Computed values

PET-OMAD-S (machine-learned potential) predicts that monoclinic Hg<sub>5</sub>Ir<sub>2</sub> (C2/m, #12) has an E<sub>f</sub> of 0.3 eV atom⁻¹. HSE06 gives orthorhombic CN<sub>5</sub>Nb<sub>6</sub> (Amm2, #38) an E<sub>f</sub> of -1.2 eV atom⁻¹. vdW-DF-cx predicts that monoclinic BrI<sub>2</sub>Lu (P2<sub>1</sub>/m, #11) (remark: doubtful: it relaxed to a cell whose proportions differ from the given one's by over 8%) has an E<sub>f</sub> of -2.0 eV atom⁻¹. PBEsol predicts that trigonal Ba<sub>3</sub>O<sub>9</sub>PbSnZr (P3m1, #156) has an E<sub>f</sub> of -2.5 eV atom⁻¹. mBEEF predicts that trigonal tin sesquisulfide (P-3m1, #164) (remark: doubtful: it includes the strain energy of another functional's geometry) has an E<sub>f</sub> of -0.3 eV atom⁻¹. When Sn2S3 (Pnma) is measured, the formation enthalpy is -254.5 kJ/mol (powder, 298 K, Knudsen effusion mass loss). LDA predicts that rhombohedral GaInS<sub>2</sub> (R-3m, #166) (remark: doubtful: it includes the strain energy of another functional's geometry) has an E<sub>f</sub> of -0.5 eV atom⁻¹. HSE06 gives Nb3P2 (P4/mbm) an E<sub>f</sub> of -0.9 eV atom⁻¹. MACE-MPA-0 (machine-learned potential) predicts that orthorhombic AgTeTl (Pnma, #62) has an E<sub>f</sub> of -0.2 eV atom⁻¹. When it is measured, the formation enthalpy is -63.59 kJ/mol, or -0.2197 eV/atom (298 K, EMF). r2SCAN+D3(BJ) gives monoclinic In<sub>2</sub>S<sub>3</sub>Sb<sub>2</sub>Se<sub>2</sub>Te (Pm, #6) an E<sub>f</sub> of -0.4 eV atom⁻¹. LDA gives Zr8CuAgGa2 (P422) (remark: doubtful: it includes the strain energy of another functional's geometry) an E<sub>f</sub> of -0.3 eV atom⁻¹. LAK predicts that tetragonal Au<sub>2</sub>MoNb<sub>2</sub> (I4/mmm, #139) has an E<sub>f</sub> of -0.1 eV atom⁻¹. PET-OMat-S (machine-learned potential) predicts that tetragonal AgHfNi (I4mm, #107) has an E<sub>f</sub> of -0.3 eV atom⁻¹. vdW-DF2 gives monoclinic CTaV (P2<sub>1</sub>/m, #11) an E<sub>f</sub> of -0.5 eV atom⁻¹. HSE06 predicts that orthorhombic N<sub>2</sub>Nb<sub>2</sub>RuTi (Imm2, #44) has an E<sub>f</sub> of -0.8 eV atom⁻¹. PET-OMat-S (machine-learned potential) gives Ru2CoCu (R-3m) an E<sub>f</sub> of 0.2 eV atom⁻¹. PBEsol predicts that CdGa4As4S (R3m) has an E<sub>f</sub> of -0.4 eV atom⁻¹. PET-OMat-S (machine-learned potential) gives trigonal AuTbY<sub>2</sub>Zn<sub>2</sub> (P-3m1, #164) an E<sub>f</sub> of -0.5 eV atom⁻¹. mBEEF gives hexagonal CSiZr<sub>2</sub> (P6<sub>3</sub>/mmc, #194) an E<sub>f</sub> of -0.8 eV atom⁻¹. r2SCAN+SOC predicts that monoclinic TaTiW<sub>2</sub> (P2/m, #10) has an E<sub>f</sub> of 0.0 eV atom⁻¹. r2SCAN predicts that ZnScAlSe3Te (P1) has an E<sub>f</sub> of -1.1 eV atom⁻¹. HSE06 gives rhombohedral C<sub>3</sub>Ta<sub>2</sub>V<sub>2</sub> (R3m, #160) an E<sub>f</sub> of -0.6 eV atom⁻¹. r2SCAN+rVV10 predicts that tetragonal AuRuSi<sub>2</sub>Sr<sub>2</sub> (P-4m2, #115) (remark: doubtful: it includes the strain energy of another functional's geometry) has an E<sub>f</sub> of -0.5 eV atom⁻¹. LDA gives KOsF6 (R-3m) an E<sub>f</sub> of -2.4 eV atom⁻¹. r2SCAN predicts that Li3AgSr4As4 (I-42m) has an E<sub>f</sub> of -1.1 eV atom⁻¹. PET-OMAD-S (machine-learned potential) predicts that Sc5SbBi4 (Immm) has an E<sub>f</sub> of -0.8 eV atom⁻¹. r2SCAN-L gives monoclinic Ge<sub>4</sub>S<sub>3</sub>Se (Pm, #6) (remark: doubtful: it includes the strain energy of another functional's geometry) an E<sub>f</sub> of -0.3 eV atom⁻¹. HSE06 predicts that tetragonal NNbO<sub>2</sub>Pb (I4cm, #108) has an E<sub>f</sub> of -1.5 eV atom⁻¹. SCAN+rVV10 predicts that InGa5P6 (P31m) has an E<sub>f</sub> of -0.4 eV atom⁻¹. LDA gives orthorhombic IrPtVW (Pmmm, #47) an E<sub>f</sub> of -0.4 eV atom⁻¹. revTPSS gives tetragonal FeSiY (P4/nmm, #129) (remark: doubtful: it includes the strain energy of another functional's geometry) an E<sub>f</sub> of -0.7 eV atom⁻¹. PBEsol gives tetragonal Hf<sub>2</sub>PtZr (P4/mmm, #123) an E<sub>f</sub> of -0.6 eV atom⁻¹. HSE06 gives TaFeNiAl (F-43m) an E<sub>f</sub> of -0.3 eV atom⁻¹.